Calculated properties

| Crystal | Space group | System | expt. | Theory | Remark | Result |
|---|---|---|---|---|---|---|
| LaScNi2Sn2 | P-3m1 | - | - | HSE06 | - | DOS near E$_{F}$ (about ±0.2 eV) 0.316 states/eV per atom |
| ScSb2O4Cl | P4/mmm | - | - | mBJ | - | CBM effective mass 0.33 m_e |
| Cu$_{3}$Al | I4/mmm, no. 139 | - | - | OFR2 | - | DOS near E$_{F}$ (about ±0.2 eV) 0.309 states/eV per atom; Fermi-surface average of v$_{F}$ 9.451 10⁵ m/s |
| Sc$_{3}$Pt$_{2}$In | P4/mmm, no. 123 | - | - | r2SCAN | - | unit-cell parameter a 3.325 Å; c 10.51 Å; mass density 9.143 g/cc; avg. NN distance r$_{NN}$ 2.873 Å |
| YAgO$_{2}$ | P2/m, no. 10 | - | - | r2SCAN | - | mass density 6.131 g/cc; avg. NN distance r$_{NN}$ 2.210 Å; unit-cell parameter a 5.965 Å; cell parameter along the b axis 3.415 Å; c 6.088 Å; angle between the a and c axes of the conventional cell 92.10 deg |
| Re$_{2}$MoS$_{5}$Te | Cm, no. 8 | - | - | r2SCAN+D3(BJ) | - | atomic volume 19.2 Å3/atom |
| NaSr$_{2}$LaS$_{4}$ | P2/m, no. 10 | - | - | mBJ | - | theoretical direct band gap 2.791 eV |
| Hf2TiC3 | I4/mmm | - | - | r2SCAN | - | atomic volume 11.8 Å3/atom |
| MgCdHgMnO$_{4}$ | Cm, no. 8 | - | - | PET-OMat-S (machine-learned potential) | not the ground state; without LO-TO splitting | highest optical phonon frequency at Γ 488 cm^-1 |
| SnZn$_{3}$Se$_{2}$STe | Cm, no. 8 | - | - | SCAN | - | theoretical bandgap energy 1.07 eV |
| Cs$_{2}$TiSe$_{3}$ | Cmcm, no. 63 | - | - | RS-DDH | - | theoretical bandgap energy 2.29 eV |
| CH$_{2}$N$_{4}$ | P1, no. 1 | under 4 GPa | - | HSE06+D3(BJ) | - | atomic volume 8.8 Å3/atom |
| Ba$_{2}$Co$_{2}$Zn | R$\bar{3}$m, no. 166 | - | - | PBEsol | - | heat of formation 0.06 eV atom⁻¹ |
| NiLi | Pm$\bar{3}$m, no. 221 | - | - | r2SCAN | - | DOS near E$_{F}$ (about ±0.2 eV) 0.631 states/eV per atom; Fermi-surface average of v$_{F}$ 5.028 10⁵ m/s |
| MoWO$_{3}$ | R3c, no. 161 | - | - | MS2 | doubtful: it includes the strain energy of another functional's geometry | ΔE$_{mix}$ vs. R$\bar{3}$c Mo$_{2}$O$_{3}$ and R$\bar{3}$c W$_{2}$O$_{3}$ -11.24 meV per atom |
| CaRh$_{3}$GaGe | P$\bar{6}$m2, no. 187 | - | - | HSE06 | - | atomic volume 17.1 Å3/atom |
| Ga$_{4}$Se$_{3}$S$_{5}$ | P1, no. 1 | - | - | LDA | - | atomic volume 21.4 Å3/atom |
| layered perovskite Sr$_{2}$TiO$_{4}$ | - | - | - | r2SCAN+rVV10 | - | theoretical direct band gap 2.594 eV |
| Zn2GaBiO6 | R3 | - | - | GW (G0W0@HSE06) | - | theoretical direct band gap 2.371 eV |
| Pb$_{4}$MgS$_{5}$ | R$\bar{3}$m, no. 166 | with the lattice vectors of Pb$_{4}$CdS$_{5}$ | - | PBEsol | without LO-TO splitting | highest optical phonon frequency at Γ 270 cm^-1 |
| HfZrGe$_{2}$ | R$\bar{3}$m, no. 166 | - | - | HSE06 | - | DOS near E$_{F}$ (about ±0.2 eV) 0.192 states/eV per atom; Fermi-surface average of v$_{F}$ 6.340 10⁵ m/s |
| FeN | I4/mmm | - | FeN (F-43m): volume 9.99 Å³/atom (diffraction) | SevenNet-l3i5 (machine-learned potential) | - | atomic volume 8.5 Å3/atom |
| CrCuTe4 | P2/m | -3% biaxial strain in the (100) plane | - | MACE-MPA-0 (machine-learned potential) | - | lowest optical phonon frequency at Γ (imaginary shown as negative) 47.53 cm^-1 |
| Ge$_{8}$SiC | Imm2, no. 44 | -3.6% (001) biaxial strain | - | r2SCAN | - | unit-cell parameter a 3.701 Å; cell parameter along the b axis 3.704 Å; c 27.97 Å; mass density 5.380 g/cc; avg. NN distance r$_{NN}$ 2.295 Å; shortest center-to-vertex distance in the C coordination polyhedron 2.137 Å |